First-principles data

- SrNiO3 (P63mc, no. 186), (10-10) surface, 13.9 Å thick film: r2SCAN calculated E_g 1.63 eV
- InGaAl2P4 (I-4, no. 82), Ge_Al (site 2 of 2), 1/10 substitution: optB88-vdW (remark: doubtful: it includes the strain energy of another functional's geometry) energy of substitution 2.39 eV
- La2Rh2Pd (Immm, no. 71), (100) surface, 4.6 Å thick film: PBEsol E_surf 1.24 J/m^2
- Co3Ni4Cu (P4mm, no. 99), Pt_Ni (next to 4 Cu and 8 Ni), 6.25% Pt doping: PBEsol DOS within ~0.4 eV of E_F 1.193 states/eV per atom, electron spin polarization in an energy window around E_F -59.43 %, total spin moment per cell 28.95 Bohr magnetons, largest atomic spin magnetic moment 1.739 Bohr magnetons
- VSnO2 (R-3m), (11-20) surface, 7.6 Å film: CHGNet 0.3.0 (machine-learned potential) E_surf 0.60 J/m^2
- C14 Laves phase CaCd2, W_Ca, 1/12 substitution: r2SCAN energy of substitution 5.34 eV
- Sr2Zn3O5, slab model of the (010) surface, roughly 8 angstroms thick, using the ordered phase's crystallographic axes, outermost zinc atoms replaced by cadmium: sX-LDA calculated E_g 2.45 eV
- CaRh3O4 (Pm-3n, no. 223), V_O^0, 32-atom supercell, referenced to the pure elements: revTPSS (remark: doubtful: it includes the strain energy of another functional's geometry) defect formation energy 3.01 eV
- alpha-Cs2CdI4, V_I^0 (4-fold site), 28-atom supercell, referenced to the pure elements: r2SCAN defect formation energy 2.84 eV
- TaSn2SSe5 (Cm, no. 8): rVV10 formation energy per atom -0.48 eV atom⁻¹
- GaAl2P3 (Pm), Se substituting for P (site 4 of 6), 1 in 12: LDA (remark: doubtful: it includes the strain energy of another functional's geometry) energy of substitution 0.51 eV
- HfPt9Zn2 (P4/mmm, no. 123): PBEsol DOS within ~0.4 eV of E_F 0.669 states/eV per atom
- 1T'-WTe2 (P21/m), sheet, 4 layers: optB88-vdW workfunction 4.55 eV; vs experiment: WTe2 (Pmn21): work function 4.9 eV ((001) face, laser ARPES)
- RhAsTe (P21/c, no. 14): MACE-MPA-0 (machine-learned potential) Hill shear modulus 53.72 GPa, VRH-averaged elastic modulus E 138.7 GPa, Poisson's ratio (Hill) 0.291, isotropic aggregate V_P 4.763 km s⁻¹, transverse elastic wave velocity in the polycrystal 2.585 km s⁻¹, Debye temperature derived from elastic moduli 311.1 K
- B2 MnPd (Pm-3m, no. 221): WC DOS within ~0.4 eV of E_F 0.634 states/eV per atom, largest atomic spin magnetic moment 4.005 Bohr magnetons; vs experiment: MnPd (CuAuI type, P4/mmm): ordered moment 4.4 μB (for Mn, 298 K, neutron diffraction)
- LaZrAs (P4/nmm, no. 129): PET-MAD-S 1.6 (machine-learned potential) atomic volume 24.7 Å³ per atom